Calculated properties

We ran PET-MAD-S 1.6 (machine-learned potential) on orthorhombic Pt$_2$Ni$_2$CuRu$_3$ [Fmmm, orthorhombic] (+1% biaxial strain in the (001) plane) (remark: without LO-TO splitting) and found that its ω$_{max}$(Γ) is 258 cm-1. When cubic TaIrSi [F$\bar{4}$3m, cubic] is calculated with DFT-PBEsol, the formation energy from the elements is -0.74 eV atom⁻¹. We ran SCAN+rVV10 on tetragonal Li$_2$YGaTe$_4$ [I$\bar{4}$, tetragonal] and found that its effective mass of electrons is 0.57 m_e. When orthorhombic Rb$_2$Li$_2$CaZnSe$_4$ [C222, orthorhombic] (+1.12% shear strain between [010] and [001]) is calculated with GAM, the mean high-frequency relative permittivity is 4.255 and the mean long-wavelength refractive index is 2.063. When cubic tungsten [Pm$\bar{3}$n, cubic] (+0.5% uniaxial strain along [110]) is calculated with DFT (LDA), the DOS within ~0.2 eV of E$_F$ is 0.318 states/eV per atom. We ran DFT-PBEsol on NbAg3 [P4/nmm] (remark: doubtful: two programs disagree under PBEsol) and found that its average volume per atom is 17.1 A^3/atom. We ran DFT-PBEsol on Zr6CuGa [Pm-3] and found that its softest optical mode frequency at q = 0 (negative if unstable) is 110.6 cm-1, its EPC constant λ is 0.638 and its electronic mean free path at T = 300 K is 4.430 nm. When SrPdSi3 [I4mm] is calculated with DFT-PBEsol, the softest optical mode frequency at q = 0 (negative if unstable) is 127.7 cm-1. Measurements on unstrained Ga2O3 (C2/m) find a band gap of 4.8 eV (approximate). We ran DFT-HSE06 on monoclinic gallium oxide (+3% biaxial strain in the (010) plane) and found that its calculated E$_{gap}$ is 3.75 eV. When trigonal Ca$_3$S$_2$Se [P$\bar{3}$m1, trigonal] (-3.6% biaxial strain in the (10-10) plane) is calculated with DFT-r2SCAN (remark: without LO-TO splitting), the ω$_{max}$(Γ) is 326 cm-1. When rhombohedral Eu$_4$CdSTe$_4$ [R3m, rhombohedral] is calculated with DFT-PBEsol, the density is 7.061 g/cm3, the mean nearest-neighbour distance is 3.052 Å, the a is 4.365 Å, the unit-cell edge length c is 53.98 Å and the average of the 6 shortest interatomic distances from the Eu site is 3.120 Å. When D019 MoIr$_3$ is calculated with TPSS, the formation energy from the elements is -0.34 eV atom⁻¹. We ran DFT-PBEsol on KAuC2 [P42/mmc] and found that its average volume per atom is 24.4 A^3/atom. In the lab, LiO (P63/mmc) at ambient pressure shows a volume of 8.37 Å³/atom (diffraction). When LiO [P-6m2] (at 8 GPa) is calculated with DFT-r2SCAN, the average volume per atom is 7.5 A^3/atom. We ran DFT-r2SCAN on BeZnSnSiP4 [I-4] and found that its average volume per atom is 19.5 A^3/atom. When cubic Zn$_3$GaN$_4$ [P$\bar{4}$3m, cubic] is calculated with DFT-r2SCAN, the formation energy from the elements is 0.24 eV atom⁻¹.